First-principles data

[MACE-MPA-0 (machine-learned potential)] tetragonal Ca2La4In2SO (I4/mmm): average volume per atom = 28.5 Å³ per atom
[DFT-PBEsol] monoclinic NaAlSnTe2Se2 (C2): formation energy per atom = -0.54 eV/atom
[PET-MAD-S 1.6 (machine-learned potential)] monoclinic Zn2SnGeN4 (Pc): arithmetic mean of the Voigt and Reuss shear moduli = 83.81 GPa, polycrystalline Young's modulus (Hill) = 214.3 GPa, highest zone-center phonon frequency of the computed cell = 720.1 1/cm, mixing energy relative to ZnGeN2 and ZnSnN2 in the Pna21 structure = 5.757 meV/atom, ν_H = 0.279, longitudinal wave speed c_L in a polycrystal = 6.562 km s⁻¹
[DFT-r2SCAN] delafossite silver indium oxide, +1.6% biaxial strain in the (11-20) plane, other dimensions held: computed smallest valence-to-conduction band gap at the same k-point = 1.309 eV; vs measured: unstrained AgInO2 (3-layer polytype, R-3m): smallest direct gap 3.0 eV (powder, diffuse reflectance)
[TASK] GeZr3O8 (I-42m), on the lattice of HfZr3O8: computed energy band gap = 5.16 eV
[r2SCAN+SOC] orthorhombic Sc3Pt2Al (Immm): density of states within about 0.2 eV of the Fermi energy = 0.563 states/eV per atom
[DFT-PBEsol] sphalerite zinc telluride: average volume per atom = 27.9 Å³ per atom; vs measured: volume 28.08 Å³/atom (diffraction)
[DFT (LDA)] tetragonal Na2TlNbO4 (I-42m), -2% biaxial strain in the (001) plane: average volume per atom = 15.4 Å³ per atom
[DFT (LDA)] B4 zinc monoxide, +1.2% biaxial strain in the (10-10) plane: lowest Γ-point phonon frequency excluding acoustic modes (imaginary reported as negative) = 87.12 1/cm
[optB86b-vdW] orthorhombic Hf2ZrTiN4 (Pmm2) (remark: doubtful: it includes the strain energy of another functional's geometry): formation energy per atom = -1.96 eV/atom
[DFT-PBEsol] hexagonal LuCuSn (P6_3mc) (remark: without LO-TO splitting): highest optical phonon frequency at Γ = 196 1/cm
[DFT-PBEsol] trigonal Pd2AgSn2 (P-3m1): lowest Γ-point phonon frequency excluding acoustic modes (imaginary reported as negative) = 82.12 1/cm
[DFT-PBEsol] monoclinic Ba4Mg2BiAsSb2 (Pm): average volume per atom = 35.4 Å³ per atom
[DFT-r2SCAN] hexagonal Rb2Ag2SeTe (P-6m2), on the lattice of K2Ag2SeTe: mean nearest-neighbour (NN) spacing = 2.969 angstrom, avg. NN distance at the Rb site (12 neighbors) = 3.573 angstrom
[DFT-r2SCAN] tetragonal Mg2ZrAu4Ge (P4/mmm): bulk resistivity at room temperature = 41.8 μΩ·cm
[PET-OMat-S+D3(BJ) (machine-learned potential)] Be2CdHgTe4 (I-4): formation energy per atom = -0.26 eV/atom
[DFT-HSE06] tetragonal argentous fluoride (I4/mmm) (remark: doubtful): computed energy band gap = 1.00 eV; vs measured: AgF (Fm-3m): band gap 2.8 eV
[DFT-PBEsol] rhombohedral RuCo2Ni2 (R-3m): magnetic moment = 0.84 μB/atom
[DFT-HSE06] tetragonal TiNbZn2 (P4/mmm), +2% uniaxial strain along [100] (remark: without LO-TO splitting): highest optical phonon frequency at Γ = 288 1/cm
[DFT-PBEsol] La4O4TeS (Cmmm), +1.6% biaxial strain in the (100) plane (remark: without LO-TO splitting): highest optical phonon frequency at Γ = 528 1/cm
[DFT-PBEsol] triclinic ScIn2AuO6 (P-1): average volume per atom = 12.1 Å³ per atom
[MACE-MPA-0 (machine-learned potential)] trigonal Hf6CO2 (P-31m): K_0 = 173 GPa
[MACE-MPA-0 (machine-learned potential)] rhombohedral LaCuSeTe (R-3m) (remark: without LO-TO splitting): highest optical phonon frequency at Γ = 172 1/cm
[DFT-HSE06] orthorhombic AgAl3 (Pmmm) (remark: doubtful): mean Fermi speed = 13.65 10⁵ m/s
[DFT-PBEsol] tetragonal Ta8Pd (I4/mmm): lattice constant a = 9.633 angstrom, c-axis lattice parameter = 3.353 angstrom, mass density = 16.58 g/cm3, mean nearest-neighbour (NN) spacing = 2.814 angstrom
[DFT-HSE06] hexagonal ordered Li3As0.5Sb0.5 (P-6m2): computed energy band gap = 0.92 eV
[DFT-PBEsol] Ga6PNSb4 (C222): K_0 = 65 GPa
[DFT (LDA)] tetragonal Cd2HgS2Te (I-4m2) (remark: without LO-TO splitting): highest optical phonon frequency at Γ = 268 1/cm
[DFT (LDA)] monoclinic RbKNa4H6 (C2/m): formation energy per atom = -0.36 eV/atom
[DFT-PBEsol] Bi6WO12 (R-3): average volume per atom = 15.1 Å³ per atom
[mBEEF] trigonal Pt9AlGa2 (P-3m1): average volume per atom = 14.2 Å³ per atom
[DSH] Ag2ZnTiTe4 (I-4): computed energy band gap = 1.47 eV